Simulation summary

crystal & symmetry & system & theory & result & experiment \\
\hline
Li2MgPb & Fm-3m & - & DFT (r2SCAN) & density of states within about 0.2 eV of the Fermi level 0.222 states/eV per atom; mean Fermi velocity 8.849 10⁵ m/s & - \\
cubic AgCNi3 & Pm-3m, No. 221 & - & DFT-PBE & density of states within about 0.2 eV of the Fermi level 1.024 states/eV per atom; largest spin moment on one atom 0.000 μB & - \\
tetragonal Cu2LiP2 & I4/mmm, No. 139 & - & r²SCAN+rVV10 & density of states within about 0.2 eV of the Fermi level 0.183 states/eV per atom & - \\
cubic BiIn2 & Fm-3m, No. 225 & - & MS2 & density of states within about 0.2 eV of the Fermi level 0.651 states/eV per atom; mean Fermi velocity 5.899 10⁵ m/s & - \\
hexagonal N2NbRu & P-6m2, No. 187 & lattice fixed to that of TaNbN2 & DFT-PBE & density of states within about 0.2 eV of the Fermi level 0.926 states/eV per atom; mean Fermi velocity 2.612 10⁵ m/s & - \\
tetragonal Cu2PtRh & I4/mmm, No. 139 & - & DFT (LDA) & density of states within about 0.2 eV of the Fermi level 1.505 states/eV per atom; mean Fermi velocity 2.566 10⁵ m/s & - \\
kotulskite (PdTe) & - & - & DFT-PBE & density of states within about 0.2 eV of the Fermi level 0.496 states/eV per atom; mean Fermi velocity 5.810 10⁵ m/s & - \\
rock-salt SY & Fm-3m, No. 225 & at a pressure of 1.5 GPa & DFT-PBE & density of states within about 0.2 eV of the Fermi level 0.438 states/eV per atom; mean Fermi velocity 9.117 10⁵ m/s & - \\
hexagonal Si2Sr & P6/mmm, No. 191 & lattice fixed to that of SrGa2 & r²SCAN+D3(BJ)-ATM & density of states within about 0.2 eV of the Fermi level 0.592 states/eV per atom; mean Fermi velocity 6.383 10⁵ m/s & - \\
WMoAgAl5 & P4/mmm & on the lattice of WMoCuAl5 & DFT-PBE & density of states within about 0.2 eV of the Fermi level 0.155 states/eV per atom & - \\
omega-phase Ti & - & +1% uniaxial deformation along [1-100] & DFT-PBEsol & density of states within about 0.2 eV of the Fermi level 0.951 states/eV per atom; mean Fermi velocity 2.249 10⁵ m/s; Drude plasma energy (mean over directions) 3.145 eV; resistivity times mean free path, ρλ (mean over directions) 14.71 10⁻¹⁶ Ω m²; energy relative to the unstrained cell 0.835 meV/atom; uniaxial stress, positive in tension 1.634 GPa & unstrained Ti (P63/mmc): plasma energy 2.52 eV (Drude fit by eye to infrared optical constants) \\
hexagonal B2Ti & P6/mmm, No. 191 & lattice fixed to that of MgB2 & DFT-PBEsol & density of states within about 0.2 eV of the Fermi level 0.138 states/eV per atom & - \\